Calculated properties

Ca<sub>4</sub>Os<sub>6</sub>O<sub>19</sub> [I23]; r2SCAN meta-GGA; net magnetic moment μ 0.0 μ_B/atom
CuNiMnO<sub>4</sub> [P4<sub>3</sub>22]; r²SCAN+U; net magnetic moment μ 0.6 μ_B/atom
CdMoN<sub>2</sub> [P6<sub>3</sub>mc]; r²SCANh; net magnetic moment μ 0.0 μ_B/atom
Zr<sub>6</sub>MnZn<sub>5</sub> [Immm]; r2SCAN meta-GGA; net magnetic moment μ 0.0 μ_B/atom
Ag2CdSiS4 [I-42m]; r2SCAN meta-GGA; net magnetic moment μ 0.0 μ_B/atom
SnAsN3 [P21]; r2SCAN meta-GGA; net magnetic moment μ 0.0 μ_B/atom
Sr4Nb3O10 [Pbca]; r2SCAN meta-GGA; net magnetic moment μ 0.0 μ_B/atom
TiNi6Si [P4/mmm]; r2SCAN meta-GGA; net magnetic moment μ 0.0 μ_B/atom
K<sub>3</sub>DyAs<sub>2</sub>S<sub>8</sub> [C2/c]; HSE06+D3 (remark: 4f moments left out); net magnetic moment μ 0.0 μ_B/atom
V<sub>8</sub>Tc [I4/mmm]; r2SCAN meta-GGA; net magnetic moment μ 0.0 μ_B/atom
LaAsP<sub>4</sub> [P2<sub>1</sub>/m]; HSE06 hybrid DFT; net magnetic moment μ 0.0 μ_B/atom
Fe<sub>2</sub>AlB<sub>2</sub> MAB phase; r2SCAN meta-GGA; net magnetic moment μ 0.6 μ_B/atom; vs lab value: saturation moment per atom = 0.5 μB (orthorhombic AlFe2B2 type, powder, SQUID magnetometry)
Li<sub>2</sub>Ni<sub>2</sub>Si [R-3m]; r2SCAN meta-GGA; net magnetic moment μ 0.0 μ_B/atom
cubic BAs [F-43m]; B3LYP; net magnetic moment μ 0.0 μ_B/atom
CaDyScSe<sub>4</sub> [Pnma]; r2SCAN meta-GGA (remark: 4f moments left out); net magnetic moment μ 0.0 μ_B/atom
wallisite TlPbCuAs2S5; r²SCANh; net magnetic moment μ 0.0 μ_B/atom